DFT results

compound & symmetry & case & method & mean atomic volume [A^3/atom] & experiment \\
\hline
monoclinic HfTiNi2Si8 & No. 10 & - & HSE06 & 15 & - \\
orthorhombic Ca2PtZn & No. 38 & - & HSE06 & 25 & - \\
monoclinic Ta3Al2Si4 & No. 5 & - & PBEsol & 15 & - \\
tetragonal LaTiIr2Ga & No. 119 & - & PBEsol & 19 & - \\
Sc3As2Se & Immm & - & r2SCAN+SOC & 20 & - \\
tetragonal In4GaSb5 & No. 82 & - & r2SCAN0 & 33 & - \\
orthorhombic Mg2C3 & No. 58 & biaxial ε∥ = -3.6%, (001) plane & HSE06 & 12 & - \\
Mg6ZnAl & Pm-3 & - & PBEsol & 20 & - \\
In5PAsSb3 & Imm2 & at 1 GPa & PBEsol+D3 & 31 & - \\
rhombohedral Ir3PtRh4 & No. 166 & - & HSE06 & 14 & - \\
SrAl2 & Imma & - & PBEsol & 24 & - \\
rhombohedral B7P2As3Sb2 & No. 160 & biaxial ε∥ = +2.4%, (11-20) plane & PET-MAD-S 1.6 (machine-learned potential) & 15 & - \\
cubic MgYPd4 & No. 216 & - & PBEsol & 17 & - \\
trigonal Dy2CN2O2 & No. 164 & - & CHGNet 0.3.0 (machine-learned potential) & 14 & - \\
rhombohedral InGaZnO4 & No. 160 & [1-100] axis strained uniaxially by -0.75% & PET-OMat-S (machine-learned potential) & 12 & - \\
tetragonal MgAl2GeN4 & No. 82 & - & PBEsol & 11 & - \\
tetragonal RaAuSF & No. 129 & - & r²SCAN & 22 & - \\
tetragonal Ba6InGaO10 & No. 121 & biaxial ε∥ = +3%, (001) plane & HSE06 & 18 & - \\
trigonal GaAl2PAs2 & No. 156 & biaxial ε∥ = -1.2%, (0001) plane & PBEsol & 22 & - \\
tetragonal Cd4Cu4As3P & No. 107 & - & HISS & 17 & - \\
Ca3WO6 & C2/m & +1.5% uniaxial strain along [100] & PET-MAD-S 1.6+D3(BJ) (machine-learned potential) & 13 & unstrained Ca3WO6 (P21/c): volume 12.91 Å³/atom (diffraction) \\
monoclinic ScInW2N6 & No. 6 & biaxial ε∥ = -3%, (100) plane & SevenNet-0 (machine-learned potential) & 14 & - \\
orthorhombic Sc2B3N5 & No. 44 & - & PBEsol & 8 & - \\
orthorhombic BaCu2HfS4 & No. 23 & - & AM05 & 23 & - \\